DFT results

At the DFT (r2SCAN) level, CoP4Ru3Y2 [C222, orthorhombic] (biaxially strained by +2% in the (001) plane, cell otherwise fixed) (remark: without LO-TO splitting) shows a highest Γ-point phonon frequency of 403 cm⁻¹.

According to DFT-PBEsol, antiperovskite Cr3GaN (remark: without LO-TO splitting) has a highest Γ-point phonon frequency of 685 cm⁻¹.

According to PET-OMAD-S (machine-learned potential), Al2CuIrRu2 [F222, orthorhombic] (remark: without LO-TO splitting) has a highest Γ-point phonon frequency of 398 cm⁻¹.

According to DFT-PBEsol, calcium ferrite-type In2O4Sr (remark: without LO-TO splitting) has a highest Γ-point phonon frequency of 587 cm⁻¹.

According to MACE-MPA-0+D3(BJ) (machine-learned potential), AsIn4PSb2 [I-4, tetragonal] (-1% uniaxial deformation along [001]) (remark: without LO-TO splitting) has a highest Γ-point phonon frequency of 310 cm⁻¹.

According to vdW-DF-cx, hexagonal CdS ([0001], [1-100] shear strain component = +2.25%) (remark: without LO-TO splitting) has a highest Γ-point phonon frequency of 296 cm⁻¹. In experiments on CdS (F-43m), the highest zone-centre phonon is 246 cm⁻¹ (film, 4.1 nm, 100 K, in situ resonant Raman).

At the DFT-PBEsol level, B4ScTi [P6/mmm, hexagonal] (remark: without LO-TO splitting) shows a highest Γ-point phonon frequency of 869 cm⁻¹.

According to PET-OMAD-S (machine-learned potential), CuGeY [P6_3mc, hexagonal] (remark: without LO-TO splitting) has a highest Γ-point phonon frequency of 229 cm⁻¹.

At the SOGGA level, zinc-blende HgTe (biaxially strained by +2.4% in the (001) plane, cell otherwise fixed) (remark: without LO-TO splitting) shows a highest Γ-point phonon frequency of 101 cm⁻¹. In experiments on HgTe (zinc blende, F-43m), the highest zone-centre phonon is 116 cm⁻¹ (film, 1.5 K, resonant Raman scattering).

According to DFT (r2SCAN), As3Ga2In4Sb3 [P3m1, trigonal] (-1% uniaxial deformation along [1-100]) (remark: without LO-TO splitting) has a highest Γ-point phonon frequency of 246 cm⁻¹.

According to DFT (r2SCAN), Hg3K3Rb3SeTe2 [Imm2, orthorhombic] (under an applied pressure of 3 GPa) (remark: without LO-TO splitting) has a highest Γ-point phonon frequency of 140 cm⁻¹.

At the DFT (r2SCAN) level, Al2Ga2N3P [Cmm2, orthorhombic] (biaxially strained by +1.5% in the (001) plane) (remark: without LO-TO splitting) shows a highest Γ-point phonon frequency of 603 cm⁻¹.

At the DFT-PBEsol level, H6RbRuY [F-43m, cubic] (with the lattice vectors of KYRuH6) (remark: without LO-TO splitting) shows a highest Γ-point phonon frequency of 1781 cm⁻¹.

At the DFT (r2SCAN) level, CdMg2O8Pt2Zn [Imm2, orthorhombic] (remark: without LO-TO splitting) shows a highest Γ-point phonon frequency of 685 cm⁻¹.

According to rVV10, Se6Sn2Zr [C2/m, monoclinic] (remark: without LO-TO splitting) has a highest Γ-point phonon frequency of 227 cm⁻¹.

At the rigid-ion Morse (force field) level, LiNbO3-type MgO3Si (remark: without LO-TO splitting) shows a highest Γ-point phonon frequency of 950 cm⁻¹. Experiment gives MgO3Si (R-3) a highest zone-centre phonon of 802 cm⁻¹ (powder, 293 K, Raman spectroscopy).

According to DFT (r2SCAN), AsBi3Ga3In [Amm2, orthorhombic] (biaxially strained by -0.5% in the (001) plane) (remark: without LO-TO splitting) has a highest Γ-point phonon frequency of 216 cm⁻¹.

According to vdW-DF2, Cu2Bi2O2SSe [P4mm] (remark: without LO-TO splitting) has a highest Γ-point phonon frequency of 385 cm⁻¹.

According to PET-OMAD-S+D3(BJ) (machine-learned potential), Br3I [P-1, triclinic] (under an applied pressure of 3 GPa) (remark: without LO-TO splitting) has a highest Γ-point phonon frequency of 230 cm⁻¹.

At the PET-OMat-S (machine-learned potential) level, Ag2SiTe3 [Cmc2_1, orthorhombic] (remark: without LO-TO splitting) shows a highest Γ-point phonon frequency of 348 cm⁻¹.

According to DFT (r2SCAN), CdKLiO2 [C2/m, monoclinic] (remark: without LO-TO splitting) has a highest Γ-point phonon frequency of 520 cm⁻¹.

At the BLYP level, ZrAgAl [P-6m2] (-1.5% uniaxial strain along [0001]) (remark: without LO-TO splitting) shows a highest Γ-point phonon frequency of 275 cm⁻¹.

According to GFN1-xTB (tight binding), GaRh7 [Fm-3m, cubic] (+1.6% uniaxial deformation along [001]) (remark: without LO-TO splitting) has a highest Γ-point phonon frequency of 252 cm⁻¹.

According to DFT (r2SCAN), Y2Pd2PBiO2 [P4mm] (remark: without LO-TO splitting) has a highest Γ-point phonon frequency of 516 cm⁻¹.

At the Stillinger-Weber (force field) level, Cd2Hg2Te5Zn [Cm, monoclinic] (remark: without LO-TO splitting) shows a highest Γ-point phonon frequency of 256 cm⁻¹.

At the PET-OMAD-S (machine-learned potential) level, Al2GaMgZn [I4mm, tetragonal] (remark: without LO-TO splitting) shows a highest Γ-point phonon frequency of 309 cm⁻¹.

According to DFT-PBEsol, ordered Sn0.6Si0.4 [Imm2, orthorhombic] (+1% uniaxial deformation along [010]) (remark: without LO-TO splitting) has a highest Γ-point phonon frequency of 376 cm⁻¹.

At the HISS level, AgPd2Sc [P4/mmm, tetragonal] (remark: without LO-TO splitting) shows a highest Γ-point phonon frequency of 209 cm⁻¹.

According to DFT-PBEsol, AlB2InSb4 [Pmm2, orthorhombic] (remark: without LO-TO splitting) has a highest Γ-point phonon frequency of 504 cm⁻¹.

At the DFT (r2SCAN) level, Au2CaSSiTe3 [Cm, monoclinic] (remark: without LO-TO splitting) shows a highest Γ-point phonon frequency of 480 cm⁻¹.

According to hybrid DFT (HSE06), CuNbNi2 [I4/mmm, tetragonal] (remark: without LO-TO splitting) has a highest Γ-point phonon frequency of 240 cm⁻¹.

According to DFT-PBEsol, Pb3Se4Sn [R-3m, rhombohedral] (biaxially strained by -1% in the (0001) plane) (remark: without LO-TO splitting) has a highest Γ-point phonon frequency of 158 cm⁻¹.